Relaxed structures from a DFT study of interstitial Cu in Y2O3 (Ia-3)

They can include metastable forms and reference structures, such as a clean host or a free molecule. Learned potentials proposed many of the starting structures, and made any amorphous part.

A periodic cell (CuO48Y32, charge +2, atomic moments summing to 0.9 μB), relaxed in r2SCAN with forces of up to 0.19 eV/Å left:
81
Lattice="0 0 -10.6087 0 10.6087 0 10.6087 0 0" pbc="T T T"
O 3.81 1.38 -9.586
O 6.782 3.91 -9.582
O 1.47 6.699 -9.568
O 9.117 9.222 -9.523
O 1.014 3.828 -9.252
O 6.64 1.064 -9.152
O 9.624 1.379 -9.194
O 6.323 6.788 -9.239
O 4.251 9.113 -9.244
O 3.9 4.261 -9.135
O 9.193 6.295 -9.141
O 1.342 9.61 -9.051
Y 5.277 2.683 -8.32
Y 10.555 7.789 -8.311
Y 2.308 5.296 -7.965
Y 7.561 5.295 -7.966
Y 3.139 10.604 -7.964
Y 8.105 10.606 -7.971
Cu 0.175 10.572 -7.928
Y 10.554 2.791 -7.629
Y 5.276 7.913 -7.611
O 1.346 0.999 -6.879
O 9.195 4.295 -6.793
O 3.899 6.335 -6.794
O 6.646 9.53 -6.782
O 4.253 1.486 -6.685
O 6.322 3.807 -6.692
O 1.011 6.764 -6.682
O 9.643 9.226 -6.743
O 9.121 1.365 -6.403
O 1.473 3.894 -6.367
O 6.785 6.686 -6.35
O 3.811 9.217 -6.343
Y 2.675 2.329 -5.297
Y 7.924 2.996 -5.311
Y 5.291 5.309 -5.303
Y 10.598 5.291 -5.278
Y 2.629 7.61 -5.305
Y 7.939 8.289 -5.304
Y 5.282 10.588 -5.274
Y 10.54 0.038 -5.126
O 6.793 1.362 -4.282
O 3.794 3.917 -4.278
O 9.106 6.681 -4.276
O 1.46 9.245 -4.257
O 1.058 1.523 -3.939
O 9.542 3.794 -3.936
O 4.241 6.796 -3.932
O 6.35 9.089 -3.936
O 3.922 1.045 -3.81
O 6.671 4.255 -3.827
O 1.367 6.338 -3.813
O 9.202 9.546 -3.79
Y 5.3 2.661 -3.003
Y 10.601 7.918 -2.997
Y 2.99 5.298 -2.661
Y 8.279 5.298 -2.663
Y 2.327 10.603 -2.657
Y 7.567 10.601 -2.658
Y 10.601 2.677 -2.319
Y 5.299 7.934 -2.321
O 9.203 1.047 -1.532
O 1.367 4.257 -1.51
O 6.669 6.339 -1.498
O 3.921 9.549 -1.509
O 6.347 1.504 -1.389
O 4.244 3.801 -1.392
O 9.542 6.797 -1.385
O 1.055 9.075 -1.375
O 1.462 1.352 -1.06
O 9.104 3.913 -1.048
O 3.793 6.681 -1.043
O 6.789 9.232 -1.039
Y 10.54 10.566 -0.172
Y 5.28 0.008 -0.048
Y 7.939 2.307 -0.018
Y 2.633 2.987 -0.019
Y 5.29 5.289 -0.018
Y 10.596 5.297 -0.046
Y 7.923 7.599 -0.014
Y 2.673 8.268 -0.022

A periodic cell (CuO48Y32, charge +3), relaxed in DD-RSH-CAM with forces of up to 0.13 eV/Å left:
81
Lattice="0 0 -10.6087 0 10.6087 0 10.6087 0 0" pbc="T T T"
Y 5.305 10.602 -10.607
O 3.828 1.382 -9.573
O 6.774 3.906 -9.6
O 1.459 6.693 -9.521
O 6.352 6.805 -9.264
O 8.826 9.023 -9.323
O 9.562 1.401 -9.221
O 1.039 3.821 -9.241
O 4.2 9.12 -9.244
O 6.693 1.069 -9.101
O 3.914 4.258 -9.142
O 1.353 9.607 -9.144
O 9.08 6.772 -8.849
Y 5.275 2.644 -8.323
Y 0.216 8.017 -8.171
Y 2.998 0.033 -7.966
Y 7.571 5.149 -7.968
Y 8.288 0.192 -7.855
Y 2.311 5.264 -7.945
Cu 7.873 7.979 -7.868
Y 5.12 7.916 -7.668
Y 0.038 2.653 -7.606
O 6.77 9.368 -6.983
O 1.386 1.035 -6.777
O 9.234 4.252 -6.841
O 3.932 6.31 -6.77
O 4.267 1.47 -6.701
O 6.354 3.831 -6.696
O 1.105 6.786 -6.652
O 9.521 9.115 -6.657
O 6.975 6.772 -6.548
O 1.475 3.911 -6.354
O 3.815 9.217 -6.373
O 9.15 1.418 -6.305
Y 0.027 0.014 -5.261
Y 5.269 0.003 -5.3
Y 2.659 2.302 -5.314
Y 7.962 3.012 -5.281
Y 0.002 5.304 -5.3
Y 5.29 5.27 -5.286
Y 2.666 7.599 -5.259
Y 7.998 8.305 -5.129
O 6.789 1.368 -4.297
O 3.856 3.918 -4.285
O 9.125 6.68 -4.208
O 1.495 9.218 -4.242
O 3.943 1.024 -3.854
O 1.069 1.485 -3.914
O 9.566 3.823 -3.925
O 4.279 6.771 -3.936
O 6.341 9.14 -3.942
O 6.697 4.249 -3.833
O 1.388 6.341 -3.812
O 9.246 9.555 -3.774
Y 5.315 2.64 -3.008
Y 0.034 7.945 -2.971
Y 7.608 0.029 -2.654
Y 3.014 5.292 -2.672
Y 8.313 5.262 -2.655
Y 2.328 10.607 -2.673
Y 0.003 2.658 -2.325
Y 5.256 7.965 -2.335
O 9.243 1.051 -1.482
O 1.388 4.269 -1.481
O 6.645 6.331 -1.55
O 3.921 9.563 -1.486
O 6.362 1.473 -1.386
O 4.25 3.809 -1.403
O 1.04 9.145 -1.374
O 9.561 6.763 -1.339
O 1.49 1.391 -1.053
O 3.794 6.684 -1.067
O 6.798 9.22 -1.078
O 9.156 3.929 -1.014
Y 7.843 7.552 -0.185
Y 0.097 0.088 -0.064
Y 0.099 5.279 -0.073
Y 7.957 2.291 -0.019
Y 2.677 2.997 -0.006
Y 5.27 5.281 -0.033
Y 2.646 8.303 -0.034
